First-principles data

A neutral Xe interstitial in YRhAu2 (I-4m2) (32-atom cell, from the pure elements) was studied in SevenNet-0 (machine-learned potential) (remark: doubtful: a label or description may not fit the structure that was computed), where its ΔEf equals 7.90 eV.
A (10-10)-oriented surface of hexagonal SnCu2Zr (P6_3/mmc) (11.1 Å slab) was studied in DFT-HSE06, where its work function Φ equals 3.38 eV.
Within DFT-r2SCAN, a (100)-oriented surface of tetragonal Pt3YAs (I4mm) (4.0 Å slab) (remark: doubtful) is found to have a DOS near EF (about ±0.2 eV) of 0.579 states/eV per atom.
Within DFT-r2SCAN, the point defect Ag_Hf (13-fold site) in tetragonal Hf5Te4 (I4/m) (substituted fraction x = 1/15) is found to have a substitutional energy of 1.51 eV.
A (010)-oriented surface of orthorhombic Pt5Rh6Ta (Cmmm) (17.4 Å slab) was studied in MACE-MPA-0 (machine-learned potential), where its surface energy γ equals 1.97 J/m2.
The point defect Bi_Nb (site 2 of 2) in trigonal ordered NbWS2.5Te1.5 (P3m1) (substituted fraction x = 1/6) was studied in HSE06+D3(BJ), where its DOS near EF (about ±0.4 eV) equals 0.351 states/eV per atom.
Within DFT-PBEsol, the point defect Ir_Pt (next to 8 Pt and 4 W) in tetragonal NiPt6W (P4/mmm) (substituted fraction x = 1/24) is found to have a DOS near EF (about ±0.4 eV) of 1.088 states/eV per atom, a spin polarization near the Fermi level of -12.22 %, a net spin magnetisation per cell of 2.251 μB and a largest local magnetic moment (spin contribution) of 0.372 μB.
Within GAM, CdHgZn2TeSe3 (Pm) is found to have a vt (polycrystal) of 1.659 km/s and an elastic Debye temperature θD of 177.6 K.
When ZrSiO4 (I41/amd) is measured, the band gap is 7.1 eV (estimate from synchrotron-excited luminescence spectra). ZrSiO4 (I41/amd) was studied in DD-RSH-CAM, where its calculated largest energy gap near the Fermi level equals 8.182 eV and its calculated gap between the highest occupied and lowest unoccupied levels equals 8.182 eV.
monoclinic SnVWMoS8 (Cm) was studied in r2SCAN+D3(BJ), where its volume equals 19.0 Å³/atom.
Within DFT-r2SCAN, CoSn4 (I41/acd) is found to have a DOS near EF (about ±0.4 eV) of 0.428 states/eV per atom.
A (10-10)-oriented surface of trigonal Sn6CuAu2Ni3 (P-31m) (12.2 Å slab) was studied in DFT-HSE06, where its calculated energy band gap equals 0.00 eV.
Within vdW-DF-C09, a (100)-oriented surface of tetragonal Ga2ZnPt2 (P4/mbm) (3.5 Å slab) is found to have a work function Φ of 4.54 eV.
Within DFT-r2SCAN, a neutral P-on-Pd antisite in BaPd4SnP2 (P4/mmm) (32-atom cell) is found to have a DOS near EF (about ±0.4 eV) of 0.486 states/eV per atom.
Within mBEEF, YPt4Ga2Al (R-3m) is found to have a DOS near EF (about ±0.4 eV) of 0.267 states/eV per atom.
Within DFT-r2SCAN, tetragonal Ti3Se2 (I4/mmm) is found to have a DOS near EF (about ±0.4 eV) of 0.552 states/eV per atom.